When Cs3TeO4Cl [P-43m] is calculated with DFT (PBEsol), the theoretical energy gap is 3.12 eV.
When ZnAl2SnBi4 [I-42m] is calculated with TASK, the theoretical energy gap is 0.00 eV.
We ran HSE06+D3(BJ) on zirconium tin platinum telluride (ZrSnPtTe6) [Cm, no. 8] and found that its theoretical energy gap is 0.00 eV.
We ran HSE06 hybrid DFT on strontium silver gallium sulfide (SrAg2GaS4) [I-42m, no. 121] and found that its theoretical energy gap is 0.00 eV.
When Sr3MoO6 [C2/m] (on the lattice of Ba3MoO6) is calculated with HSE06 hybrid DFT, the theoretical energy gap is 3.50 eV.
We ran HISS+SOC on Y3Cu2Ag intermetallic [P4/mmm, no. 123] (at the lattice parameters of Y3Au2Ag) and found that its theoretical energy gap is 0.00 eV.
We ran QSGW on rhombohedral perovskite LAO (+2.25% shear deformation between [1-100] and [11-20]) and found that its theoretical energy gap is 6.10 eV. Measurements on unstrained LaAlO3 (R-3c) find a band gap of 5.6 eV (single crystal, optical measurement).
When magnesium manganese silicide (MgMnSi) [P4/nmm, no. 129] is calculated with DFT-LDA (remark: not the ground state), the theoretical energy gap is 0.00 eV.
When AlGa2NAs2 [Imm2, no. 44] (+1.5% axial strain in the [100] direction) is calculated with M08-SO, the theoretical energy gap is 2.66 eV.
We ran HSE06 hybrid DFT on Sc2SiTe [R3m, no. 160] and found that its theoretical energy gap is 0.00 eV.
We ran r²SCAN+D3(BJ) on GaBNAs [Amm2, no. 38] (at the lattice parameters of AlBNAs) and found that its theoretical energy gap is 1.69 eV.
We ran HSE06 hybrid DFT on Ti3W3Au2 intermetallic [R32, no. 155] and found that its theoretical energy gap is 0.00 eV.
We ran HSE06 hybrid DFT on Ca2RhCuGa intermetallic [Imm2, no. 44] (pressurized to 1 GPa) and found that its theoretical energy gap is 0.00 eV.
When strontium calcium oxide (Sr2CaO3) [P-3m1, no. 164] is calculated with M06, the theoretical energy gap is 5.58 eV.
When InAl3P3As [Pmm2, no. 25] (at the lattice parameters of GaAl3P3As) is calculated with r²SCAN0, the theoretical energy gap is 2.81 eV.
We ran GLLB-SC on osmium ruthenium phosphide (OsRuP4) [P2/m, no. 10] and found that its theoretical energy gap is 0.91 eV.
When rubidium cadmium phosphide (RbCdP) [P6_3/mmc, no. 194] is calculated with HSE06 hybrid DFT, the theoretical energy gap is 0.93 eV.
We ran TASK on rubidium bismuth selenide (RbBiSe2) [R-3m, no. 166] and found that its theoretical energy gap is 2.04 eV.
We ran PBE0-1/3 on GaAl3N4 [R3m] (on the lattice of InAl3N4) and found that its theoretical energy gap is 5.12 eV. When Al0.75Ga0.25N (alloy, wurtzite, P63mc) is measured, the band gap is 5.25 eV (film, 300 K, deep-UV photoluminescence).
When InAl3P2Sb2 [Cm, no. 8] (+2.25% shear deformation between [010] and [001]) is calculated with HSE06 hybrid DFT, the theoretical energy gap is 1.30 eV.
We ran r²SCANh on InGa2AlSb3As [Amm2, no. 38] and found that its theoretical energy gap is 0.71 eV.
When Cu2VTeS3 [Cm, no. 8] is calculated with mBEEF, the theoretical energy gap is 0.00 eV.
When lanthanum scandium copper oxide (LaScCu2O4) [P-3m1, no. 164] is calculated with evGW0@PBEsol, the theoretical energy gap is 4.15 eV.
We ran rev-vdW-DF2 on B8 beryllium selenide and found that its theoretical energy gap is 0.54 eV. As measured, BeSe (F-43m) has a band gap of 4.0 eV.